First-principles data

At the HSE06 level, monoclinic V2CaO6 (C2/m) (biaxially strained by -2.4% in the (001) plane) shows a computed band gap of 4.5 eV. At the r2SCAN level, L12 Pt3V shows a volume of 15 Å³/atom. In the lab, Pt3V (Pm-3m) shows a volume of 14.59 Å³/atom (diffraction). According to LDA, monoclinic BaTeCl (C2/m) has a volume of 32 Å³/atom. According to HSE06, orthorhombic Ni5CoFe4Mn2 (Pmm2) (under uniaxial strain of -1% in the [010] direction) has a density of states within about 0.4 eV of the Fermi level of 0.372 states/eV per atom, a spin polarisation near the Fermi level of -43.17 % and a largest spin moment on one atom of 3.750 μB.